{"formula": "In3ScO6", "sg": "R3, rhombohedral", "xc": "MACE-MPA-0 (machine-learned potential)", "bulk modulus [GPa]": 156}
{"formula": "zinc-blende GaAs", "sg": "F-43m", "xc": "PBE+D3", "bulk modulus [GPa]": 67, "observed": "bulk modulus = 75.5 GPa (zincblende, 300 K)"}
{"formula": "antifluorite K2Se", "sg": "Fm-3m", "xc": "SevenNet-l3i5+D3(BJ) (machine-learned potential)", "bulk modulus [GPa]": 18}
{"formula": "Ca6Ge2SO", "sg": "Fm-3m", "xc": "DFT-LDA", "bulk modulus [GPa]": 57}
{"formula": "Sn2CSi9", "sg": "P3", "xc": "GFN1-xTB (tight binding)", "bulk modulus [GPa]": 99}
{"formula": "SnGeSi2O8", "sg": "Pm", "xc": "MACE-MPA-0 (machine-learned potential)", "bulk modulus [GPa]": 228}
{"formula": "MgSiO3", "sg": "C2/m", "xc": "SevenNet-0 (machine-learned potential)", "bulk modulus [GPa]": 107, "observed": "MgSiO3 (Pnma): bulk modulus = 264 GPa (Brillouin scattering)"}
{"formula": "Al5CuAg4", "sg": "P-6m2, hexagonal", "xc": "PET-OMat-S (machine-learned potential)", "bulk modulus [GPa]": 95}